Calculated properties

According to revTPSS, monoclinic Hf3Te4 [C2/m] (4.5 GPa) has a density of states within about 0.2 eV of the Fermi level of 0.461 states/eV per atom.
According to GGA-PBEsol, monoclinic In3AlSb4 [P2/m] (strained +3.6% in shear between [100] and [010]) has a mean distance to the nearest neighbour of 2.902 Å, a shortest distance from Al to its first shell of neighbours of 2.851 Å and a longest distance from Al to its first shell of neighbours of 2.890 Å.
According to rev-vdW-DF2, β-indium(II) selenide [P6_3/mmc] (2 GPa) has a volume of 28 Å³/atom.
At the GGA-PBEsol level, monoclinic Sr6SSe3Te2 [C2/m] shows an energy of formation of -1.9 eV/atom.
At the GGA-PBEsol level, Ca3ZnO4 [Amm2] shows a volume of 16 Å³/atom.
At the MACE-MPA-0+D3(BJ) (machine-learned potential) level, orthorhombic LaSc3S6 [Imm2] shows an energy of formation of -2.0 eV/atom.
At the GGA-PBEsol level, tetragonal Al4CN2Se [I-42m] shows an elastic constant C33 of 184.4 GPa, an elastic constant C44 of 118.0 GPa, a Poisson's ratio (Hill average) of 0.254, a longitudinal speed of sound in a polycrystal of 8.461 km/s, a transverse speed of sound in a polycrystal of 4.862 km/s and an elastic Debye temperature of 681.0 K.
At the GLLB-SC level, 4H-gallium(II) selenide (strained +3% in shear between [1-100] and [11-20]) shows a computed smallest direct gap of 1.720 eV. When GaSe (P63mc) is measured, the band gap is 2.3 eV (film, 3 layers, 77 K, scanning tunnelling spectroscopy).